TiW in No. 129; DFT-PBEsol (remark: without LO-TO splitting); ω_max(Γ): 275 cm-1
CsKS in P42/mmc, on the lattice of CsRbS; DFT-r2SCAN (remark: without LO-TO splitting); ω_max(Γ): 168 cm-1
silicon carbide in No. 65, 9 GPa; rev-vdW-DF2 (remark: doubtful: the k-mesh, or the interpolation on it, may be too coarse; without LO-TO splitting); ω_max(Γ): 1443 cm-1 [measured: SiC (3C (zinc blende), F-43m) at ambient pressure: highest zone-centre phonon = 797.5 cm⁻¹ (292 K, FTIR reflectance)]
KPt2As2 in No. 139, cell parameters taken from KCo2As2; DFT-r2SCAN (remark: without LO-TO splitting); ω_max(Γ): 266 cm-1
FePd3 in No. 139; DFT-r2SCAN (remark: without LO-TO splitting); ω_max(Γ): 218 cm-1
Fe2SnGe in Fm-3m, on the lattice of Fe2AlGe; SevenNet-0 (machine-learned potential) (remark: without LO-TO splitting); ω_max(Γ): 311 cm-1
CsSr2O6I in R-3; r2SCAN+D4 (remark: without LO-TO splitting); ω_max(Γ): 719 cm-1
Hf3Se4Te2 in No. 164; r2SCAN+D3(BJ) (remark: without LO-TO splitting); ω_max(Γ): 222 cm-1
NaMgBiO4 in No. 82, 20 GPa; DFT-HSE06 (remark: without LO-TO splitting); ω_max(Γ): 694 cm-1
WP2 in C2/m, -3% uniaxial strain along [100]; DFT-PBEsol (remark: without LO-TO splitting); ω_max(Γ): 527 cm-1 [measured: unstrained WP2 (C2/m): highest zone-centre phonon = 508 cm⁻¹ (single crystal, Raman scattering)]
1T-titanium disulfide in No. 164, +2% [11-20] uniaxial strain, lateral dimensions fixed; HSE06+D3(BJ) (remark: without LO-TO splitting); ω_max(Γ): 405 cm-1
bismuth niobate in No. 141; PET-OMAD-S (machine-learned potential) (remark: without LO-TO splitting); ω_max(Γ): 855 cm-1 [measured: BiNbO4 (Pnna): highest zone-centre phonon = 894 cm⁻¹ (powder, Raman scattering at room temperature)]
GaAl3As2PSb in No. 6, +0.5% isotropic strain within the (001) plane; PET-OMAD-S (machine-learned potential) (remark: without LO-TO splitting); ω_max(Γ): 396 cm-1
Sc4BiSb3S4 in No. 107; DFT-PBEsol (remark: without LO-TO splitting); ω_max(Γ): 312 cm-1
ThCdNAs in No. 166, +1.5% [11-20] uniaxial strain; DFT-HSE06 (remark: without LO-TO splitting); ω_max(Γ): 557 cm-1
ordered Mg0.5Zn0.5Se in No. 156; PET-MAD-S 1.6 (machine-learned potential) (remark: without LO-TO splitting); ω_max(Γ): 294 cm-1